Al3 Ni3 Ru1 Ti1 (Amm2, #38)
functional: HSE06
theoretical VBM–CBM gap: 0.00 eV

Mg6 S1 Se1 Te4 (P3m1, #156), +3.38% shear strain between [0001] and [11-20]
functional: HSE06
theoretical VBM–CBM gap: 2.64 eV

Ba1 La2 Mg1 S5 (I4/mcm, #140)
functional: HSE06
theoretical VBM–CBM gap: 2.31 eV

Li2CuPS4 (I-42m)
functional: vdW-DF-cx
theoretical VBM–CBM gap: 1.65 eV

Br3 Cs1 Hf1 (P63/mmc, #194)
functional: HSE06
theoretical VBM–CBM gap: 0.00 eV

Nb10 Sn7 (P-31m, #162), on the lattice of Nb10Pb7
functional: HSE06
theoretical VBM–CBM gap: 0.00 eV

Cs3 F1 O4 (I4/mmm, #139), at 2 GPa
functional: SCAN+rVV10
theoretical VBM–CBM gap: 0.00 eV

C6H10INPbS2 (P-1, #2)
functional: r2SCAN+D3(BJ)
theoretical VBM–CBM gap: 3.17 eV

Br3 Ir1 Te6 (R-3c, #167), on the lattice of IrTe6I3
functional: GLLB-SC
theoretical VBM–CBM gap: 1.91 eV

K1 O2 Sm1 (R-3m, #166)
functional: HSE06
theoretical VBM–CBM gap: 0.00 eV

delafossite GaCuO2 (R-3m)
functional: r²SCAN
theoretical VBM–CBM gap: 1.30 eV
experiment: band gap = 2.55 eV (powder, optical absorption)

As1 Ba2 Ga1 Pd6 (R-3m, #166)
functional: r2SCAN+rVV10
theoretical VBM–CBM gap: 0.00 eV

Ba3 F14 Sr1 Zn3 (P31m, #157)
functional: HSE12s
theoretical VBM–CBM gap: 8.08 eV

Cd1 Mn1 S2 (P-4m2, #115)
functional: LDA
remark: not the ground state
theoretical VBM–CBM gap: 0.49 eV
experiment: Mn0.5Cd0.5S (alloy): optical gap = 2.24 eV (powder, direct-gap plot, (αhν)^2, diffuse reflectance Tauc plot)

2Ha-TaSe2, -2.4% uniaxial strain along [1-100]
functional: HSE06+D3(BJ)
theoretical VBM–CBM gap: 0.00 eV
experiment: unstrained TaSe2 (P63/mmc): band gap = 0 eV (a metal, no gap)

C14H12O8S4 (P-1, #2), +2% biaxial strain in the (001) plane
functional: HSE06+D3
theoretical VBM–CBM gap: 1.83 eV